DFT results

Calculations on PbS4TeZn4 (R3m, No. 160) (on the lattice of CdZn4S4Te) with DFT (r2SCAN) (remark: without LO-TO splitting) yield a highest zone-center phonon frequency of 371 cm⁻¹.
With DFT-PBEsol, we obtain for SrCaGe2Se4 (P2/m) (-1.2% biaxial strain in the (001) plane) (remark: without LO-TO splitting) a highest zone-center phonon frequency of 209 cm⁻¹.
With PET-OMat-S (machine-learned potential), we obtain for Hg4SSe2Te (R3m, No. 160) (on the lattice of Cd4SSe2Te) (remark: without LO-TO splitting) a highest zone-center phonon frequency of 242 cm⁻¹.
Calculations on CoRuSi3V (R3m, No. 160) (-2% biaxial strain in the (0001) plane) with DFT (r2SCAN) (remark: without LO-TO splitting) yield a highest zone-center phonon frequency of 392 cm⁻¹.
When BaO (Fm-3m) is measured, the highest zone-centre phonon is 146 cm⁻¹ (infrared TO mode). Calculations on NiAs-type BaO (started as P63/mmc) with DFT-PBEsol (remark: without LO-TO splitting) yield a highest zone-center phonon frequency of 427 cm⁻¹.
With DFT-PBEsol, we obtain for Sc2Rh4Cu2B (I4/mmm) (remark: without LO-TO splitting) a highest zone-center phonon frequency of 623 cm⁻¹.
Calculations on Ge2LaO8Ta (I-4, No. 82) with PET-MAD-S 1.6 (machine-learned potential) (remark: without LO-TO splitting) yield a highest zone-center phonon frequency of 797 cm⁻¹.
As measured, F2HK (I4/mcm) has a highest zone-centre phonon of 1450 cm⁻¹ (infrared absorption between 90 and 293 K). Calculations on alpha-F2HK with r2SCAN+D3(BJ) (remark: without LO-TO splitting) yield a highest zone-center phonon frequency of 1381 cm⁻¹.
Calculations on Ag3HfS4 (P-43m, No. 215) with HISS (remark: without LO-TO splitting) yield a highest zone-center phonon frequency of 388 cm⁻¹.
With DFT (r2SCAN), we obtain for Hf2S (P63/mmc, No. 194) (remark: without LO-TO splitting) a highest zone-center phonon frequency of 317 cm⁻¹.
Calculations on ordered Sn0.5Ge0.5 (P-6m2, No. 187) with HISS (remark: without LO-TO splitting) yield a highest zone-center phonon frequency of 271 cm⁻¹.
Calculations on ScPt2In (P4/mmm) with PET-OMAD-S (machine-learned potential) (remark: without LO-TO splitting) yield a highest zone-center phonon frequency of 283 cm⁻¹.
Calculations on CN2NbW2 (Cm, No. 8) with DFT-PBEsol (remark: without LO-TO splitting) yield a highest zone-center phonon frequency of 676 cm⁻¹.
As measured, BiBrS (Pnma) has a highest zone-centre phonon of 287 cm⁻¹ (at room temperature, by Raman spectroscopy, on crystals). With MACE-MPA-0+D3(BJ) (machine-learned potential), we obtain for BiBrS (P21/m, No. 11) (remark: without LO-TO splitting) a highest zone-center phonon frequency of 270 cm⁻¹.
Calculations on Al3GaN5Y (Imm2, No. 44) (+1.5% biaxial strain in the (100) plane, other dimensions held) with DFT-PBEsol (remark: without LO-TO splitting) yield a highest zone-center phonon frequency of 749 cm⁻¹.
With hybrid DFT (HSE06), we obtain for stannite-type Cu2GeS4Zn (-1.5% biaxial strain in the (001) plane, other dimensions held) (remark: without LO-TO splitting) a highest zone-center phonon frequency of 403 cm⁻¹.
Calculations on Pb4SSeTe2 (P3m1, No. 156) with SevenNet-l3i5 (machine-learned potential) (remark: without LO-TO splitting) yield a highest zone-center phonon frequency of 196 cm⁻¹.
Calculations on Au2CdMg5Pt4 (I4/mmm, No. 139) (at 10 GPa) with DFT (r2SCAN) (remark: without LO-TO splitting) yield a highest zone-center phonon frequency of 350 cm⁻¹.
Calculations on B19 MoRh (+1.5% shear strain between [100] and [001]) with DFT-PBEsol (remark: without LO-TO splitting) yield a highest zone-center phonon frequency of 225 cm⁻¹.
With HISS, we obtain for CrCoGe (P63/mmc) (remark: doubtful: it relaxed to a cell whose proportions differ from the given one's by over 8%; without LO-TO splitting) a highest zone-center phonon frequency of 310 cm⁻¹.
With hybrid DFT (HSE06), we obtain for BaIr2Sb2 (I4/mmm) (remark: without LO-TO splitting) a highest zone-center phonon frequency of 209 cm⁻¹.
With MACE-MPA-0 (machine-learned potential), we obtain for TaNbAsP3 (Cm) (remark: without LO-TO splitting) a highest zone-center phonon frequency of 339 cm⁻¹.
Calculations on Ag2AlCu (I4/mmm, No. 139) (on the lattice of CuAg2In) with DFT (r2SCAN) (remark: without LO-TO splitting) yield a highest zone-center phonon frequency of 185 cm⁻¹.
With hybrid DFT (HSE06), we obtain for ordered Al0.75In0.25Se (Pm-3m, No. 221) (remark: without LO-TO splitting) a highest zone-center phonon frequency of 184 cm⁻¹.